First-principles data

Within r²SCAN+U, a neutral Mn vacancy in rhodonite (MnSiO3) is found to have a change of the net moment by a vacancy of -5 μB.
CaRu2B2 [I4/mmm, #139] was studied in a search for other structures (r²SCAN, from learned potentials' guesses), where its height above the crystal of the lowest other structure that a search finds equals 163 meV per atom.
Within r2SCAN meta-GGA, the (201) surface of Zr6PtSn [Pm-3] is found to have a work function of 3.71 eV.
Within r²SCAN+rVV10, CsTe4 [P21/c, #14] is found to have a bulk modulus of 18 GPa.
Within DFT (PBEsol), BaLa5Te8 [I-4, #82] is found to have a computed band gap of 0.00 eV.
Within r2SCAN meta-GGA, Zn8Ta15MoN32 [P1, #1] is found to have a largest atomic moment of 0.33 μB, a magnetisation of 0.00 T and a lead of parallel spins over the best other order of -10 meV per magnetic atom.
Within r2SCAN meta-GGA, MgHf4N5 [I4/m, #87] is found to have an elongation of the equilibrium shape of 1.02, a flatness of the equilibrium shape of 1, a mean surface energy of the equilibrium shape of 1.68 J/m², a formation energy of a 5 nm particle of -1.652 eV per atom and a sphericity of the equilibrium shape of 0.81.
Within r2SCAN meta-GGA, AlSbO4 [I41md, #109] is found to have a bulk modulus of 222 GPa.
ZrGe2O6 [P-31m, #162] was studied in r2SCAN meta-GGA, where its energy of a vacancy of O in a face equals 3.43 eV.
Within r2SCAN meta-GGA, the (110) surface plane of V2RuOs [Fm-3m, #225] is found to have a work function of 4.80 eV.
Within r2SCAN meta-GGA, LaScPt2Ge2 [P-3m1, #164] is found to have a computed band gap of 0.00 eV.
Cu2ZnSnS4 [I-4] was studied in HSE06 hybrid DFT, where its computed least direct gap equals 1.31 eV and its computed band gap with spin-orbit coupling equals 1.31 eV.
La2TiO5 [Cmcm, #63] was studied in DD-r²SCANH with spin-orbit coupling, where its excess of the least direct gap over the band gap by DD-r2SCANH equals 0.07 eV.
Within r2SCAN meta-GGA, the (103) surface plane of ThCr2Si2-type LaCo2Si2 is found to have a surface energy of 1.40 J/m2.
The (221) surface plane of Mg3Pt5 [Cmmm, #65] was studied in r2SCAN meta-GGA, where its work function equals 4.60 eV.
Experiment gives BaSn (Cmcm) a volume of 38.53 Å³/atom (diffraction). Within r2SCAN meta-GGA, BaSn [Cmcm, #63] is found to have a volume of 40.0 Å³/atom.